When RbIn5S8 in C2/m is calculated with r2SCAN+rVV10, the mean atomic volume is 24 Å^3/atom.

When tetragonal CuFeCl4 in P-42c is calculated with r2SCAN, the mean atomic volume is 25 Å^3/atom.

When rhombohedral AuIn2 in R-3m is calculated with r2SCAN, the mean atomic volume is 24 Å^3/atom. In the lab, AuIn2 (Fm-3m) shows a volume of 22.91 Å³/atom (diffraction).

We ran PBE on MgBeSi2N4 in I-4 and found that its mean atomic volume is 10 Å^3/atom.